GW (G0W0 from LDA) run on Ga2AlP3 (gallium aluminum phosphide) [P3m1, trigonal] finished: computed energy gap = 2.24 eV
DFT-LDA run on Ba2ZrTiO6 (barium zirconium titanium oxide) [Pmm2, orthorhombic], (001) in-plane biaxial strain of +3%, no out-of-plane cell relaxation finished: computed energy gap = 2.20 eV [experiment: unstrained Ba2ZrTiO6 (alloy, Pm-3m): band gap 3.3 eV (diffuse reflectance)]
PBEsol+D3(BJ) run on Ga4TeSe3 [P3m1], at 4 GPa finished: computed energy gap = 0.36 eV
HSE06@PBE run on Ba2CaTeO6 [I4/m] finished: computed energy gap = 4.77 eV
HSE06@PBE run on PbSnBr2I2 [Pm], +2.4% biaxial strain in the (001) plane finished: computed energy gap = 2.38 eV
DFT (PBE) run on Na2LiScF6 (sodium lithium scandium fluoride) [Fm-3m, cubic] finished: computed energy gap = 6.11 eV
PBE0@PBE run on InGa2BN4 [P3m1, trigonal] finished: computed energy gap = 2.71 eV
DFT (PBE) run on GeCO4 [Cc, monoclinic], same cell size and shape as SiCO4 finished: computed energy gap = 4.39 eV
GW (G0W0 from PBE) run on InTe (indium telluride) [P-6m2, hexagonal] finished: computed energy gap = 0.70 eV [experiment: InTe (tetragonal TlSe-type, I4/mcm): band gap 0.4 eV (77 K, scanning tunnelling spectroscopy)]
revPBE run on TiSiO4 [P-6m2, hexagonal] finished: computed energy gap = 3.87 eV
DFT-LDA run on MoSnSi [P3212] (remark: doubtful: the gap is so narrow that the bands may be crossed or inverted) finished: computed energy gap = 0.13 eV
r2SCAN meta-GGA run on VSi2 (vanadium silicide) [I4/mmm, tetragonal] finished: computed energy gap = 0.00 eV [experiment: VSi2 (P6222): band gap 0 eV (a metal, no gap)]
PBE0 run on Ag2Ga2SeS3 [P1, triclinic], (001)-plane biaxial strain: -1.2% finished: computed energy gap = 0.00 eV
HSE06@PBE run on BaSrZr2O6 (barium strontium zirconium oxide) [P4/mmm, tetragonal], (001)-plane biaxial strain: -1% finished: computed energy gap = 5.12 eV
r2SCAN meta-GGA run on VNbN2 (vanadium niobium nitride) [P3m1, trigonal] finished: computed energy gap = 0.00 eV
PBE+D3(BJ) run on Cs2Ag2SiGeO6 [C2] finished: computed energy gap = 1.63 eV
HSE06 hybrid DFT run on rock-salt SrTe [Fm-3m] finished: computed energy gap = 2.62 eV [experiment: smallest direct gap 3.6 eV (optical spectroscopy)]
HSE06 hybrid DFT run on wurtzite InN [P63mc], at 3 GPa finished: computed energy gap = 0.82 eV [experiment: InN (P63mc) at ambient pressure: band gap 0.7 eV (approximate)]
HSE06@PBE run on 2H beta-GaSe, (0001)-plane biaxial strain: +0.8% finished: computed energy gap = 1.39 eV [experiment: unstrained GaSe (P63/mmc): band gap 2.01 eV (295 K, photoluminescence peak)]
HSE06 hybrid DFT run on SnSi2O6 [C2], +1.5% uniaxial strain along [100] finished: computed energy gap = 5.22 eV
HSE06 hybrid DFT run on In4PN3 [P-43m, cubic] finished: computed energy gap = 0.00 eV
HSE06@PBE run on In2PCl [P-6m2, hexagonal], pressurized to 1 GPa finished: computed energy gap = 0.85 eV
SCAN run on A15 V3Pb [Pm-3n, cubic], uniaxial strain ∥ [111]: +0.8% finished: computed energy gap = 0.00 eV [experiment: unstrained V3Pb (A15, Pm-3n): band gap 0 eV (a metal, no gap)]
MS2 run on Co-Ag-Al compound Co2AgAl [P-6m2, hexagonal] finished: computed energy gap = 0.00 eV
r2SCAN meta-GGA run on PbZrNAs [P3m1], at 2 GPa finished: computed energy gap = 0.00 eV
DFT (PBEsol) run on Hf2SnO6 (hafnium tin oxide) [C2, monoclinic] finished: computed energy gap = 3.66 eV
HSE06@PBE run on ZrRuN2 [R-3m], +3% uniaxial strain along [11-20] finished: computed energy gap = 1.64 eV
DFT (PBEsol) run on HfSiO4 [Cmmm, orthorhombic], (100)-plane biaxial strain: -2.4% finished: computed energy gap = 1.52 eV [experiment: unstrained HfSiO4 (amorphous): band gap 6.0 eV]
vdW-DF-cx run on AlBN2 [P3m1, trigonal] finished: computed energy gap = 1.92 eV
GFN1-xTB (tight binding) run on AlB3N3P [P3m1, trigonal], pressurized to 1 GPa finished: computed energy gap = 0.00 eV
r2SCAN meta-GGA run on HfTaV4N6 (hafnium tantalum vanadium nitride) [P3m1, trigonal], (10-10)-plane biaxial strain: -1.6% finished: computed energy gap = 0.00 eV
PBEsol+SOC run on Mg4As2Te [P-6m2] finished: computed energy gap = 0.68 eV